Calculated properties

1. ordered Mg0.25Zn0.75O [P1, #1], ordered, space group Cm, 42% unlike pairs: PBE0@PBE computed band gap 3.7 eV; vs measured: Mg0.25Zn0.75O (alloy, wurtzite, P63mc): band gap = 3.8 eV (film, 300 K, optical absorption)